DFT results

Compound  Space group  Case  measured  Theory  Remark  Result
Ti$_{6}$Co$_{3}$Al$_{7}$  No. 25  +3.6% [100]/[010] shear strain  -  DFT-PBE  -  calculated band gap 0.0 eV
DyFePt$_{4}$  No. 187  -  -  DFT-PBEsol  -  crystal density 16.06 g/cm^3; mean nearest-neighbour distance 2.684 angstrom; unit-cell parameter a 5.283 angstrom; cell length c 4.272 angstrom; avg. 1NN shell distance (Pt site) 2.634 angstrom
Ba$_{2}$ZrTiO$_{6}$  No. 123  -  -  DFT-PBEsol  -  V/N 14 Å³ per atom
RbNaSe  No. 216  -  -  DFT-r2SCAN  -  CBM effective mass 0.30 m_e
In$_{4}$GaAs$_{5}$  No. 44  -  -  PET-MAD-S 1.6+D3(BJ) (machine-learned potential)  -  formation energy from the elements -0.4 eV atom⁻¹
GaN  Fm-3m  on the lattice of ScN  -  DFT-PBE  doubtful  density of states within about 0.2 eV of the Fermi energy 0.117 states/eV per atom
FeSi-type ruthenium monosilicide  -  -  band gap 0.31 eV (activated resistivity)  DFT-HSE06  -  calculated E$_{g}$ (direct) 0.958 eV
Sc6CdB2Sb  P4/mmm  +3.6% uniaxial strain along [001], other dimensions held  -  DFT-PBEsol  -  calculated band gap 0.0 eV
Sn$_{2}$AuIn  No. 225  -  -  DFT-PBEsol  -  calculated band gap 0.0 eV
HfSnSi$_{2}$O$_{8}$  No. 119  -  -  DFT-PBEsol  doubtful: it includes the strain energy of another functional's geometry  formation energy from the elements -2.7 eV atom⁻¹
Na$_{3}$CoO$_{3}$  No. 217  -0.75% uniaxial strain parallel to [001]  -  DFT-PBE  doubtful  reciprocal of the direction-averaged inverse hole effective mass 2.440 m_e
CdHgS$_{2}$  No. 156  -  -  CHGNet 0.3.0 (machine-learned potential)  -  V/N 27 Å³ per atom